{"compound": "Ge4Se3S", "space_group": "Pmn2_1, #31", "method": "HSE", "theoretical energy band gap [eV]": 1.2, "experiment": "GeS0.25Se0.75 (alloy, Pnma): band gap 1.27 eV (nanostructure, diffuse reflectance)"}
{"compound": "CaZr35", "space_group": "P-6m2, #187", "method": "r²SCAN", "density ρ [g/cm³]": 6.29, "decomposition energy ΔEd (compound minus competing phases) [meV/atom]": 42, "cohesion energy [eV/atom]": 5.55, "total density of states (TDOS) at EF [per eV per atom]": 0.72}
{"compound": "Ba4Zr3TeO12", "space_group": "Im-3m, #229", "method": "HSE", "theoretical energy band gap [eV]": 2.8}
{"compound": "Nb2TeSe3I4", "space_group": "P1, #1", "system": "H_{i}", "method": "r²SCAN+rVV10, against HSE06's band edges", "defect donor level below the conduction band edge [eV]": 1.37, "acceptor ionisation energy (EA − EV) [eV]": 0.76, "energy separation between the deepest defect level and the nearest band edge [eV]": 0.76, "H⁺ interstitial formation energy at the top of the valence band (chemical potential from H2 gas) [eV]": 1.30}
{"compound": "Ta2MoSi", "space_group": "P4_2/n, #86", "method": "r²SCAN", "formation enthalpy [eV/atom]": -0.4}
{"compound": "NaMgP", "space_group": "P4/nmm, #129", "method": "r²SCAN", "formation enthalpy [eV/atom]": -0.8}
{"compound": "Rb4Ag2H3I4F5", "space_group": "P1", "system": "(10-2) surface", "method": "r²SCAN+rVV10", "γ_surf [J m-2]": 0.2}
{"compound": "Nd11Ni4In9", "space_group": "Cmmm, #65", "method": "r²SCAN", "bulk modulus K [GPa]": 62}
{"compound": "Co3NiGe4", "space_group": "Pm, #6", "method": "r²SCAN", "theoretical energy band gap [eV]": 0.0}
{"compound": "ZrTaPd6", "space_group": "P6_3/mmc, #194", "method": "r²SCAN", "density ρ [g/cm³]": 12.13, "decomposition energy ΔEd (compound minus competing phases) [meV/atom]": 31, "cohesion energy [eV/atom]": 5.41, "total density of states (TDOS) at EF [per eV per atom]": 0.29}
{"compound": "KFeSi3O8", "space_group": "P3, #143", "method": "r²SCAN+U", "bulk modulus K [GPa]": 47}
{"compound": "Cs2Na2SnSi11As10P2", "space_group": "Pm, #6", "method": "r²SCAN", "mean atomic volume [A^3/atom]": 28}
{"compound": "CsSiTe2", "space_group": "I-42m, #121", "method": "the study of doping limits (r²SCAN, against HSE06's band edges)", "p-type pinning energy relative to the VBM [eV]": 0.79}
{"compound": "Sr5LaAlHf3Ge2O18", "space_group": "Cm, #8", "method": "r²SCAN", "net magnetization [Bohr magnetons per atom]": 0.0}
{"compound": "Ba3SrZr2Nb2O12", "space_group": "P-3, #147", "method": "r²SCAN", "optical dielectric constant calculated with r2SCAN": 5.23}
{"compound": "CuGaSiTe2Se2", "space_group": "C2", "method": "r²SCAN+rVV10", "formation enthalpy [eV/atom]": -0.4}